r2SCAN+rVV10 gives orthorhombic Cd1 Cl4 Na2 (space group Pbam) a ΔE$_{f}$ of -1.84 eV/atom.
Experiment gives YSn3 (Pm-3m) a formation enthalpy of -209.2 kJ/mol, or -0.5421 eV/atom (calorimetry). DFT (r2SCAN) gives AuCu3-type YSn$_{3}$ (space group Pm$\bar{3}$m) a ΔE$_{f}$ of -0.40 eV/atom.
DFT (r2SCAN) gives cubic Cu3 Hf1 Se4 (space group P$\bar{4}$3m) a cell volume per atom of 23.0 Å³ per atom.
r2SCAN+rVV10 gives orthorhombic Cl2 Nd2 O8 Ti3 (space group Pbcn) a shear elastic modulus of 53 GPa and a tensile modulus of 134 GPa.
DFT (r2SCAN) gives orthorhombic B1 Ni1(010) (space group Cmcm) (spin-paired calculation) a surface energy γ of 1.96 J/m2.
DFT (r2SCAN) predicts that trirutile MgSb$_{2}$O$_{6}$(100) has a surface energy γ of 1.47 J/m2.
DFT (r2SCAN) predicts that tetragonal Ge1 S4 Zn2 (space group I$\bar{4}$) has a compression modulus of 51 GPa.
DFT (r2SCAN) gives monoclinic Cu2 Hg1 S3 Si1 Te1(001) (space group Cm) (remark: perhaps lowered by a distortion) a surface energy γ of 0.58 J/m2.